Calculated properties

When BiMgRb (P4/nmm) ((110) biaxial strain, ε_∥ = -2.25%, ε_⊥ = 0) is calculated with HSE06, the calculated min. direct gap is 1.069 eV, the elastic strain energy is 5.848 meV per atom and the mean in-plane stress σ_∥ (positive = tensile) is -1.239 GPa.
We ran HSE06 on Lu2Si2O7 (C2/m) (-3% biaxial strain in the (100) plane) and found that its calculated band gap is 6.37 eV. In the lab, unstrained Lu2Si2O7 (C2/m) shows an optical gap of 7.15 eV (10 K, exciton peak in synchrotron VUV luminescence excitation).
We ran GW (G0W0@PBE) on zinc(II) sulfide (P3m1) ((0001) biaxial strain, ε_∥ = +2.4%, ε_⊥ = 0) and found that its calculated band gap is 3.07 eV. In experiments on unstrained ZnS (zincblende, F-43m), the band gap is 3.66 eV (300 K).
When MgCu2SnTe4 (P-42m) is calculated with PBEsol (remark: metallic, and in good metals electrons carry most of the heat; the lattice part leaves out scattering by electrons, so may be too high), the lowest q = 0 optical phonon frequency ν_opt (minus sign if imaginary) is 44.29 cm⁻¹, the directionally averaged lattice thermal conductivity κ_L at 300 K is 6.460 W m⁻¹ K⁻¹, the lattice thermal conductivity perpendicular to the c axis at 300 K is 6.900 W m⁻¹ K⁻¹, the lattice thermal conductivity κ_L along c at 300 K is 5.580 W m⁻¹ K⁻¹ and the average κ_L at 300 K (isotopically pure) is 6.574 W m⁻¹ K⁻¹.
When AlInBAs3 (Pmn21) is calculated with LDA, the cell volume per atom is 20.3 A^3/atom.
When CoIrCeO6 (P312) is calculated with PBEsol, the calculated density is 7.676 g cm⁻³, the mean NN distance is 1.929 Å, the cell parameter a is 5.019 Å, the cell parameter along the c axis is 4.832 Å and the Ce-site bond length averaged over the 6 nearest neighbours is 2.278 Å.
When Y2SbSe (R-3m) is calculated with PBEsol, the density of states within about 0.2 eV of the Fermi energy is 0.384 states/eV per atom and the avg. Fermi velocity v_F is 6.303 10⁵ m/s.
We ran SCAN+rVV10 on SrBaRb2Sb2 (P-4m2) and found that its calculated band gap is 1.18 eV.
We ran PBEsol on TaVRu2 (P4/mmm) (remark: without LO-TO splitting) and found that its highest-frequency Γ mode without LO–TO splitting is 248 cm⁻¹.
When AgCoCaGe2 (F222) is calculated with r2SCAN (remark: doubtful), the cell volume per atom is 18.6 A^3/atom.
We ran HSE06 on KRbSSe (P3m1) and found that its cell parameter a is 5.210 Å, its cell parameter along the c axis is 6.034 Å, its calculated density is 2.759 g cm⁻³, its mean NN distance is 2.813 Å and its average S nearest-neighbor distance is 2.276 Å.
We ran r2SCAN on HfZrMo2Si2 (Cm) (on the lattice of HfZrTa2Si2) and found that its mean NN distance is 2.650 Å and its Mo-site bond length averaged over the 15 nearest neighbours is 3.096 Å.